Calculated properties

Q: What does HSE06+D3 give for W3S2Se4 (P3m1) (uniaxial ε_[11-20] = +1.5%, ε⊥ = 0)?
A: The mean distance to the nearest neighbour is 2.472 Å, the shortest distance from W to its first shell of neighbours is 2.408 Å and the longest distance from W to its first shell of neighbours is 2.514 Å.

Q: What does GGA-PBEsol give for ordered Ta1.5Nb0.5O5 (Cm) (pressure: 4 GPa)?
A: The calculated smallest direct gap is 1.955 eV.

Q: What does HSE give for Ba4O2TeSe (Amm2)?
A: The calculated smallest direct gap is 2.506 eV and the median energy of the optical transitions is 6.473 eV.

Q: What does GGA-PBEsol give for Mo4IrRhCu2 intermetallic (P4/mmm) (under biaxial strain of -3% in the (001) plane)?
A: The density of states within about 0.2 eV of the Fermi level is 0.966 states/eV per atom, the energy relative to the unstrained cell is 33.71 meV/atom and the mean in-plane stress, positive in tension is -14.27 GPa.

Q: What does HSE give for Cd6Zn4SeSTe8 (P1) ((001)-plane biaxial strain: +1%, cell clamped out of plane)?
A: The calculated band gap is 1.59 eV.

Task: estimate the PBEsol+DMFT result for TaPd7 intermetallic (Fm-3m).
Answer: largest lasting moment of a d shell in the paramagnet 0.051 μB, largest instantaneous moment of a d shell 0.719 μB and mass enhancement of the quasiparticles 1.063

Task: estimate the r²SCAN+D3(BJ) result for LiH3O2 (C2/m) ((001)-plane biaxial strain: +1.5%, cell clamped out of plane).
Answer: mean electron effective mass 0.55 m_e

Q: What does HSE06+D3 give for CB4Cl6O (R3m) (pressure: 1.5 GPa)?
A: The change in volume is -13.57 %.

Q: What does B1WC give for Au2SiSe3 (Cmc21) (fixed Ag2SiSe3 cell)?
A: The calculated band gap is 2.29 eV.

Q: What does HSE03 give for In5SbSe9 (P31m)?
A: The calculated band gap is 0.65 eV.

Task: estimate the LDA result for Zn3MgSSe3 (P3m1).
Answer: volume 21.8 Å³/atom

Q: What does SevenNet-l3i5 (machine-learned potential) give for C14 TaCo2 (P63/mmc) (+3% uniaxial strain along [11-20])?
A: The energy relative to the unstrained cell is 7.121 meV/atom and the uniaxial stress, positive in tension is 5.968 GPa.

Task: estimate the PBEsol+DMFT result for Ta2CrFeRu2 (C2/m).
Answer: largest lasting moment of a d shell in the paramagnet 0.934 μB, largest instantaneous moment of a d shell 2.043 μB and mass enhancement of the quasiparticles 1.544

Q: What does SCAN give for beta-BeO?
A: The volume is 7.1 Å³/atom.
In experiments on it, the volume is 6.97 Å³/atom (diffraction).

Q: What does HSE give for the cesium strontium bismuth bromide CsSrBiBr6 (P-31c)?
A: The formation energy is -1.65 eV/atom.

Q: What does GGA-PBEsol give for ordered Hg0.6Cd0.4S (R3m) (fixed Hg3Zn2S5 cell)?
A: The calculated band gap is 0.00 eV.